Compound  Space group  Case  Method  Remark  Result  expt.
hexagonal K2GeF6  P63mc, hexagonal  -  DFT (r2SCAN)  -  cell volume per atom 14 Å3/atom  K2GeF6 (P-3m1): volume = 14.13 Å³/atom (diffraction)
KGe2N3  Cmc21  -  DFT (r2SCAN)  without LO-TO splitting  maximum zone-center phonon frequency (no LO-TO splitting) 987 cm⁻¹  -
CoCuGa  P4mm, tetragonal  -  DFT (r2SCAN)  -  cell volume per atom 12 Å3/atom  -
LaRh3B2  P6/mmm, hexagonal  compare: mixture  PBEsol against the same mixture  -  energy above the competing phase assemblage at the GGA-PBEsol level -6 meV per atom  -
W5Ge3(110) slab  I4/mcm, tetragonal  -  RPBE  -  H adsorption energy (RPBE) -0.51 eV  -
Ca(N3)2  Fddd, orthorhombic  -  hybrid DFT (HSE06)  -  calculated min. direct gap 4.78 eV; mass density 2.19 g/cm³; energy relative to competing phases 131 meV per atom  density = 2.2 g/cm³
fourfold-coordinated vacancy adjacent to Nb and Y in HfO2 at Δμ(O) = −4 eV  -  -  VASP (PBEsol, Makov-Payne)  -  first-electron trap depth 1.98 eV; relaxation energy of the first added electron 0.987 eV; effective correlation energy U 0.410 eV  -
ATS-type SiO2 at 360 K and 8 bar  -  5% Cl2 in N2, emptied to 0.02 bar  Ours   (PBE-D4)  -  uptake difference q_ads − q_des 1.48 mmol/g  -
Si: silicon with 2 B added and 3 Si removed, structure 28ece3  -  -  Ours   (PBEsol)  -  E − E_initial 0.29 eV  -
Ba2H3(BH4)  P3m1, trigonal  -  r2SCAN+U ΔSCF, scaled to measurement  -  predicted lowest 4f → 5d excitation energy of Eu²⁺ 2.79 eV  -
ZnTe doped to 10^20.2 cm⁻³ with phosphorus, grown at 825 °C in 10^−1 bar of hydrogen with the anion chemical potential a fraction 1 of the way from the anion-poor to the anion-rich limit, and subsequently annealed at 500 °C  -  -  VASP (PBEsol with hybrid band edges)  -  log₁₀ of the valence-band hole concentration in cm⁻³ 19.63; log10 of the solubility limit in cm⁻³ 18.19; chemical-potential supersaturation 0.719 eV  -
TlZnF3  Pm-3m, cubic  -  DFT (r2SCAN)  -  mass density 7.75 g/cm³; energy relative to competing phases -8 meV per atom; crystal binding energy relative to isolated atoms 3.59 eV/atom  -